Computed values

1. CoFe (P-3m1): PBEsol (remark: doubtful) density of states within about 0.4 eV of the Fermi level 1.262 states/eV per atom, largest spin moment on one atom 1.516 μB [lab value: CoFe (ordered CsCl type, Pm-3m): ordered moment = 3.05 μB (for Fe, approximate)]
2. GdTi3F15 (R3m): PBE+U lattice constant a 12.44 Å, lattice constant c 5.753 Å
3. MoSSe, 2D slab, biaxial in-plane strain ε = -2%: r2SCAN (remark: without LO-TO splitting) highest zone-center phonon 433 cm-1
4. SnSiO4 (Imm2): rigid-ion Morse (force field) shear modulus (Hill average) 16.58 GPa, Young's modulus (Hill average) 46.66 GPa, Poisson's ratio (Hill average) 0.407, longitudinal speed of sound in a polycrystal 6.510 km/s, transverse speed of sound in a polycrystal 2.573 km/s, elastic Debye temperature 303.9 K
5. SnGeSi (Pmm2), -1.5% uniaxial strain along [001]: r2SCAN longest distance from Si to its first shell of neighbours 2.581 Å, mean transverse strain 0.442 %
6. Mg2SO (P4/mmm), +1% biaxial strain in the (001) plane, other dimensions held: PBE energy relative to the unstrained cell 1.835 meV/atom, mean in-plane stress, positive in tension 2.152 GPa
7. HfTiSiGe (Pm), (001) in-plane biaxial strain of -2%: PBEsol (remark: doubtful) energy relative to the unstrained cell 10.47 meV/atom
8. Be4I5Br3 (P1), under 0.5 GPa: PBE+D3(BJ) calculated band gap 4.13 eV
9. In2NSb (Cm), uniaxial strain ε = -1.2% along [100]: PBE (remark: doubtful: the average over energy may be far from the value at the Fermi level itself, and can even change the other way) density of states within about 0.2 eV of the Fermi level 0.172 states/eV per atom
10. SrCa2CO (P3m1): PBEsol density 2.646 g/cm³, mean distance to the nearest neighbour 2.402 Å, lattice constant a 3.815 Å, lattice constant c 9.748 Å, mean distance from the Ca site to its first shell of neighbours 2.411 Å
11. LiLaBi2O7 (I-4m2): LDA density 7.041 g/cm³, mean distance to the nearest neighbour 2.117 Å, lattice constant a 4.029 Å, lattice constant c 19.63 Å, mean distance from the Bi site to its 5 nearest neighbours 2.085 Å
12. In4Te2SeS (P3m1): LDA (remark: doubtful: the gap is so narrow that the bands may be crossed or inverted) calculated band gap 0.05 eV
13. PdFe (Pm-3m), same cell size and shape as CoFe: PW91 density of states within about 0.2 eV of the Fermi level 1.284 states/eV per atom, mean Fermi velocity 3.283 10⁵ m/s, spin polarisation near the Fermi level -72.16 %, largest spin moment on one atom 2.686 μB [lab value: unstrained PdFe (CuAu type, P4/mmm): ordered moment = 2.9 μB (for Fe, ordered state)]
14. β-GaAlO3, (001) in-plane biaxial strain of +1.5%: PBEsol (remark: doubtful) strain normal to the (001) plane -0.814 %
15. marcasite-type RuP2 (Pnnm), ε = +3% along [100], all other strain components zero: LDA lowest optical phonon at the zone centre (negative if imaginary) 188.1 cm⁻¹
16. SnGeO4 (Cmmm), (001) in-plane biaxial strain of +0.5%: PBE0@PBE calculated band gap 3.43 eV
17. Sr2HfTiO6 (I4/m): vdW-DF2 volume 13.6 Å³/atom
18. PbSnTe2 (R-3m): LAK lowest optical phonon at the zone centre (negative if imaginary) -73.63 cm⁻¹
19. half-Heusler NbFeSb: r2SCAN formation energy -0.27 eV/atom
20. TiW (P21/m), +1.5% (001) biaxial strain, out-of-plane dimension fixed: LDA calculated band gap 0.00 eV
21. L12 YIn3: rSCAN volume 24.4 Å³/atom [lab value: volume = 24.33 Å³/atom (diffraction)]
22. LiBiF4 (R-3m): LDA shear modulus (Hill average) 20.98 GPa, Young's modulus (Hill average) 56.19 GPa, elastic constant C11 123.6 GPa, elastic constant C12 78.90 GPa, elastic constant C13 42.93 GPa
23. A15 Nb3Sb, uniaxial strain ε = +0.8% along [001]: PBE density 8.974 g/cm³, mean distance to the nearest neighbour 2.720 Å, shortest distance from Nb to its first shell of neighbours 2.633 Å, longest distance from Nb to its first shell of neighbours 3.253 Å, mean transverse strain -0.190 % [lab value: unstrained Nb3Sb (β-W, Pm-3n): density = 9.126 g/cm³]
24. Si2GeO6 (C222): r2SCAN lattice constant a 5.119 Å, lattice constant b 9.024 Å, lattice constant c 5.658 Å, density 2.856 g/cm³, mean distance to the nearest neighbour 1.623 Å